First-principles data

Within MACE-MPA-0 (machine-learned potential), cubic TiMo4Cu (F-43m, no. 216) is found to have an E_form of 0.4 eV per atom.
Within DFT (PBEsol), monoclinic Mn2Fe5Pd3 (P2/m, no. 10) (remark: doubtful) is found to have an average volume per atom of 12 Å³ per atom.
Within SOGGA, orthorhombic Ca2Ni6Cu3Ag (Imm2, no. 44) (+1.5% axial strain along [001] at fixed cross-section) is found to have a D(E) averaged from about 0.4 eV below to about 0.4 eV above EF of 1.026 states/eV per atom, a total energy per atom referenced to zero strain of 1.831 meV per atom and a uniaxial stress (+ tensile, − compressive) of 2.853 GPa.
Within DFT (r2SCAN), orthorhombic Lu3CAs (Cmcm, no. 63) (cell parameters taken from Sc3CAs) is found to have a D(E) averaged from about 0.2 eV below to about 0.2 eV above EF of 0.611 states/eV per atom.
orthorhombic CoReS4 (Cmmm, no. 65) was studied in PBEsol+DMFT, where its calculated electronic band gap equals 0.0 eV.
Within DFT (r2SCAN), NiGe4 (P3121) (-1% biaxial strain in the (0001) plane) is found to have a D(E) averaged from about 0.4 eV below to about 0.4 eV above EF of 0.368 states/eV per atom, a total energy per atom referenced to zero strain of 2.177 meV per atom and an average in-plane stress (tensile positive) of -1.847 GPa.
cubic PtLi7 (Fm-3m, no. 225) was studied in MACE-MPA-0 (machine-learned potential), where its average volume per atom equals 16 Å³ per atom.
Within RPA@r2SCAN, D022 TaPd3 (I4/mmm) is found to have an E_form of -0.5 eV per atom. Experiment gives it a formation enthalpy of -144.4 kJ/mol (direct synthesis calorimetry at 1473 K).
Within MACE-MPA-0 (machine-learned potential), InGaAlN3 (Pmm2) (Pmm2 order with 20% unlike pairs) is found to have a relative energy vs. the Pmm2 ordering with 60% heteroatomic pairs of 4.621 meV per atom.
Within DFT (r2SCAN), monoclinic SnGe5Se5Te (P2/m, no. 10) (at a pressure of 2 GPa) is found to have an average volume per atom of 23 Å³ per atom.
cubic VTi2 (Fd-3m, no. 227) was studied in MACE-MPA-0 (machine-learned potential), where its average volume per atom equals 16 Å³ per atom.
Within PET-OMAD-S+D3(BJ) (machine-learned potential), monoclinic C8H4N2S2 (P2_1/c, no. 14) (remark: without LO-TO splitting) is found to have a highest-frequency Γ mode without LO–TO splitting of 3104 1/cm.
Within DFT (r2SCAN), D024 TiPt3 (under biaxial strain of +2% in the (0001) plane) is found to have an average volume per atom of 15 Å³ per atom. Experimentally, unstrained TiPt3 (P-3m1) has a volume of 14.61 Å³/atom (diffraction).
Within PET-OMat-S (machine-learned potential), orthorhombic NbWIrCu (Pmm2, no. 25) is found to have an average volume per atom of 15 Å³ per atom.
Within WC, Sb2Al3PAs4 (Imm2) is found to have a calculated electronic band gap of 0.0 eV.
Within DFT (PBEsol), tetragonal MoCo4Ni3 (I4/mmm, no. 139) (at a pressure of 6 GPa) is found to have an a-axis lattice constant of 3.507 Å, a c lattice constant of 13.73 Å, a density of 9.981 g cm⁻³, an average nearest-neighbor distance of 2.425 Å and an avg. NN distance at the Co site (12 neighbors) of 2.463 Å.
orthorhombic ordered Ba0.5Sr0.5RuO3 (Imm2, no. 44) was studied in TASK, where its D(E) averaged from about 0.2 eV below to about 0.2 eV above EF equals 0.273 states/eV per atom, its spin polarization around the Fermi energy equals -44.76 % and its maximum site-projected spin moment equals 1.630 μ_B.
tetragonal Ti2Au2AlTl (P-4m2, no. 115) was studied in DFT (PBEsol), where its stiffness matrix element C13 equals 99.07 GPa, its stiffness matrix element C33 equals 166.5 GPa, its stiffness matrix element C44 equals 56.01 GPa, its Hill-averaged Poisson ratio equals 0.330, its longitudinal sound velocity vl (polycrystalline) equals 4.255 km s⁻¹ and its vt (polycrystal) equals 2.144 km s⁻¹.
orthorhombic Na2SiAsP (Ima2, no. 46) was studied in PBEsol+D3 (remark: doubtful: it includes the strain energy of another functional's geometry), where its E_form equals -0.4 eV per atom.
Within DFT (PBEsol), tetragonal RuNi5Cu4 (P4/mmm, no. 123) is found to have a density of 9.739 g cm⁻³, an average nearest-neighbor distance of 2.480 Å, an a-axis lattice constant of 2.530 Å, a c lattice constant of 17.27 Å and an avg. NN distance at the Ru site (12 neighbors) of 2.527 Å.
Within DFT (PBEsol), L12 Pd3Au (Pm-3m, no. 221) is found to have a mean Fermi velocity ⟨vF⟩ of 2.842 10⁵ m/s.
rhombohedral BaTl2Se2O8 (R-3m, no. 166) (sheared by +5.4% between the [0001] and [11-20] axes) was studied in hybrid DFT (HSE06), where its average nearest-neighbor distance equals 1.902 Å, its shortest O–X distance (X in the first shell) equals 1.639 Å and its maximum distance from O to its first-shell neighbors equals 1.643 Å.
orthorhombic AgPSe (Pnma, no. 62) (under biaxial strain of -0.8% in the (001) plane) was studied in DFT-LDA, where its calculated electronic band gap equals 0.0 eV.
trigonal Pb5CdSeTe5 (P3m1, no. 156) (under biaxial strain of -0.8% in the (0001) plane) was studied in hybrid DFT (HSE06), where its calculated direct gap Eg,dir equals 1.222 eV, its hole conductivity effective mass (directional harmonic mean) equals 0.218 m_0, its total energy per atom referenced to zero strain equals 0.919 meV per atom and its average in-plane stress (tensile positive) equals -0.537 GPa.
monoclinic Ag2InGaGeO6 (C2, no. 5) was studied in DFT (r2SCAN), where its optical absorption threshold at 10 per micron equals 3.939 eV, its reflectance R at λ = 589 nm equals 12.74 %, its refractive index n (λ = 589 nm) equals 2.110, its 589 nm extinction coefficient equals 0.003, its refractive index n (λ = 193 nm) equals 1.755 and its 193 nm extinction coefficient equals 0.910.
Within DFT (r2SCAN), rhombohedral ordered Hg0.4Cd0.6Te (R3m, no. 160) (under biaxial strain of +1% in the (11-20) plane) is found to have a total energy per atom referenced to zero strain of 1.288 meV per atom and an average in-plane stress (tensile positive) of 0.650 GPa.
monoclinic BaSr2CdTe4 (P2/m, no. 10) was studied in DFT (r2SCAN), where its bulk modulus equals 34 GPa.
Within PET-MAD-S 1.6 (machine-learned potential), Ag5InF8 (C2/m) (remark: doubtful: it relaxed to a cell whose proportions differ from the given one's by over 8%) is found to have a bulk modulus of 51 GPa.
tetragonal BaLa2Nb2O9 (I4/mmm, no. 139) (+0.5% [100] uniaxial strain) was studied in hybrid DFT (HSE06), where its calculated direct gap Eg,dir equals 3.181 eV, its total energy per atom referenced to zero strain equals 0.259 meV per atom and its uniaxial stress (+ tensile, − compressive) equals 1.330 GPa.
orthorhombic PbTe (Cmcm, no. 63) was studied in DFT (r2SCAN), where its average volume per atom equals 35 Å³ per atom. As measured, PbTe (Fm-3m) has a volume of 33.36 Å³/atom (120 K, diffraction).
Within SevenNet-l3i5 (machine-learned potential), Co7Al (Fm-3m) (+0.8% biaxial strain in the (001) plane) is found to have an average volume per atom of 11 Å³ per atom.
Within hybrid DFT (HSE06), hexagonal diamond Si (P63/mmc) (+1.5% shear strain between [0001] and [1-100]) (remark: doubtful) is found to have an effective mass of electrons of 0.27 m_0. Measurements on unstrained Si (phase not stated) find an electron mass of 0.19 m_e (lowest value of the anisotropic mass).